* anti-Ruddlesden-Popper Sr4Sb2O: SevenNet-0 (machine-learned potential) polycrystalline shear modulus in the Voigt-Reuss-Hill approximation 15.79 GPa, polycrystalline Young's modulus (Hill) 41.90 GPa, stiffness matrix element C11 75.53 GPa, stiffness matrix element C12 24.10 GPa, stiffness matrix element C13 25.26 GPa, stiffness matrix element C33 63.48 GPa
* Zn3Cd2Se2Te3 in R3m: PET-OMAD-S (machine-learned potential) polycrystalline shear modulus in the Voigt-Reuss-Hill approximation 18.95 GPa, polycrystalline Young's modulus (Hill) 50.30 GPa, stiffness matrix element C11 76.45 GPa, stiffness matrix element C12 34.74 GPa, stiffness matrix element C13 31.88 GPa, stiffness matrix element C33 87.53 GPa
* ScGaO3 in C2/m: SevenNet-0 (machine-learned potential) polycrystalline shear modulus in the Voigt-Reuss-Hill approximation 59.44 GPa, polycrystalline Young's modulus (Hill) 155.9 GPa
* rock-salt chromium nitride in Fm-3m: PET-OMat-S (machine-learned potential) (remark: not the ground state) polycrystalline shear modulus in the Voigt-Reuss-Hill approximation 136.0 GPa, polycrystalline Young's modulus (Hill) 332.9 GPa, stiffness matrix element C11 453.0 GPa, stiffness matrix element C12 74.49 GPa, stiffness matrix element C44 108.8 GPa, Poisson's ratio (Voigt–Reuss–Hill average) 0.224; vs experimental value: Young's modulus 400 GPa (298 K); CrN (Fm-3m): C11 540 GPa (film, X-ray diffraction strain analysis of a polycrystalline coating), Poisson's ratio 0.22 (film)
* NbNaS2 in P6_3/mmc: PBE polycrystalline shear modulus in the Voigt-Reuss-Hill approximation 48.51 GPa, polycrystalline Young's modulus (Hill) 120.3 GPa, stiffness matrix element C11 162.8 GPa, stiffness matrix element C12 51.25 GPa, stiffness matrix element C13 36.99 GPa
* platinum ditelluride in Pa-3: PET-OMat-S (machine-learned potential) polycrystalline shear modulus in the Voigt-Reuss-Hill approximation 18.56 GPa, polycrystalline Young's modulus (Hill) 51.95 GPa, stiffness matrix element C11 109.5 GPa, stiffness matrix element C12 74.97 GPa, stiffness matrix element C44 19.47 GPa, Poisson's ratio (Voigt–Reuss–Hill average) 0.400
* Al2SbAs in F-43m: PET-OMAD-S+D3(BJ) (machine-learned potential) polycrystalline shear modulus in the Voigt-Reuss-Hill approximation 31.18 GPa, polycrystalline Young's modulus (Hill) 79.80 GPa, highest Gamma-point phonon wavenumber of the calculated cell 366.5 cm^-1, E − E(P-4m2 ordering) 8.455 meV/atom
* Al2GaYO6 in Cm: MACE-MPA-0 (machine-learned potential) polycrystalline shear modulus in the Voigt-Reuss-Hill approximation 32.39 GPa, polycrystalline Young's modulus (Hill) 90.36 GPa, Poisson's ratio (Voigt–Reuss–Hill average) 0.395, longitudinal sound speed in the polycrystalline material 6.504 km s⁻¹, v_t (polycrystal) 2.709 km s⁻¹, Debye temperature derived from elastic moduli 402.9 K
* Ni2Pt3CoSi3 in P3m1: MACE-MPA-0 (machine-learned potential) polycrystalline shear modulus in the Voigt-Reuss-Hill approximation 19.33 GPa, polycrystalline Young's modulus (Hill) 55.80 GPa, stiffness matrix element C11 254.9 GPa, stiffness matrix element C12 154.8 GPa, stiffness matrix element C13 143.1 GPa, stiffness matrix element C33 162.0 GPa
* alpha-germanium: Tersoff (force field) polycrystalline shear modulus in the Voigt-Reuss-Hill approximation 58.05 GPa, polycrystalline Young's modulus (Hill) 138.7 GPa, stiffness matrix element C11 138.5 GPa, stiffness matrix element C12 44.43 GPa, stiffness matrix element C44 66.83 GPa, Poisson's ratio (Voigt–Reuss–Hill average) 0.195; vs experimental value: shear modulus 53.82 GPa (298 K, quasi-isotropic), Young's modulus 130 GPa, C11 128.35 GPa (single crystal, 298 K), C12 48.26 GPa (diamond, single crystal, 298 K), C44 68.3 GPa (diamond, 298 K, ultrasound), Poisson's ratio 0.28
* Ni2CoIrSi8 in P2/m: SevenNet-l3i5 (machine-learned potential) polycrystalline shear modulus in the Voigt-Reuss-Hill approximation 24.70 GPa, polycrystalline Young's modulus (Hill) 70.28 GPa, Poisson's ratio (Voigt–Reuss–Hill average) 0.422, longitudinal sound speed in the polycrystalline material 5.540 km s⁻¹, v_t (polycrystal) 2.031 km s⁻¹, Debye temperature derived from elastic moduli 286.9 K
* GeZnSi2O6 in R3: SevenNet-l3i5 (machine-learned potential) (remark: doubtful: it relaxed to a cell whose proportions differ from the given one's by over 8%) polycrystalline shear modulus in the Voigt-Reuss-Hill approximation 21.15 GPa, polycrystalline Young's modulus (Hill) 53.60 GPa, stiffness matrix element C11 225.6 GPa, stiffness matrix element C12 79.45 GPa, stiffness matrix element C13 3.04 GPa, stiffness matrix element C33 6.81 GPa